DFT results

HSE06@PBE predicts that hexagonal Ba₃SrNb₂O₉ (space group P6₃/mmc, #194) (-2.25% biaxial strain in the (0001) plane) has a calculated minimum direct energy gap of 5.445 eV.
PBEsol+U predicts that cubic ordered Sn₀.₅Si₀.₅O₂ (space group F-43m, #216) has a calculated minimum direct energy gap of 2.969 eV.
PBE predicts that orthorhombic NaTlZn₂F₆ (space group Pmm2, #25) (at 5 GPa) has a calculated minimum direct energy gap of 4.401 eV.
GW (G0W0 from PBEsol) predicts that trigonal MgZn₂Se₃ (space group P3m1, #156) has a calculated minimum direct energy gap of 2.495 eV.
HSE06@PBE predicts that tetragonal CaPbTe₂ (space group P4/mmm, #123) has a calculated minimum direct energy gap of 1.430 eV.
optB88-vdW predicts that rhombohedral ordered Ge₁.₅Si₁.₅N₄ (space group R3, #146) (+1.6% biaxial strain in the (0001) plane) has a calculated minimum direct energy gap of 2.902 eV.
r²SCAN predicts that In2AlP2As (space group P3m1) has a calculated minimum direct energy gap of 1.156 eV.
PBEsol gives a 2D sheet of ordered WS₀.₅Se₁.₅ (+1% uniaxial strain in its plane, at right angles to a shortest lattice vector) a calculated minimum direct energy gap of 1.555 eV.
GLLB-SC predicts that monoclinic ordered CdS₀.₂₅Se₀.₂₅Te₀.₅ (space group Pm, #6) (at 2 GPa) has a calculated minimum direct energy gap of 1.067 eV.
PBEsol gives monoclinic ZrMoO₅ (space group Pm, #6) (+1% biaxial strain in the (010) plane) a calculated minimum direct energy gap of 1.329 eV.
GLLB-SC gives rhombohedral ordered AlAs₀.₁₂₅P₀.₃₇₅Sb₀.₅ (space group R3m, #160) (+1% uniaxial strain along [11-20]) a calculated minimum direct energy gap of 1.068 eV.
B3LYP gives PbSb2O6 (space group R-3m) a calculated minimum direct energy gap of 3.789 eV.
In experiments on CdF2 (Fm-3m) at ambient pressure, the smallest direct gap is 8.7 eV. GW (G0W0 from PBE) gives fluorite cadmium difluoride (at 1.5 GPa) a calculated minimum direct energy gap of 6.401 eV.
Measurements on unstrained ZnS (2H, P63mc) find a band gap of 3.91 eV (2 K, gap at Gamma). HSE06@PBE gives wurtzite zinc monosulfide (space group P6₃mc, #186) (+2.25% uniaxial strain along [0001]) a calculated minimum direct energy gap of 3.296 eV.
HSE06@PBE gives rhombohedral ordered Sn₀.₇₅Ge₀.₂₅Te (space group R3m, #160) a calculated minimum direct energy gap of 0.194 eV.
TPSS predicts that monoclinic ordered Zr₀.₅Ti₀.₅Ge₂O₆ (space group C2, #5) (+3.6% shear strain between [001] and [010]) has a calculated minimum direct energy gap of 3.393 eV.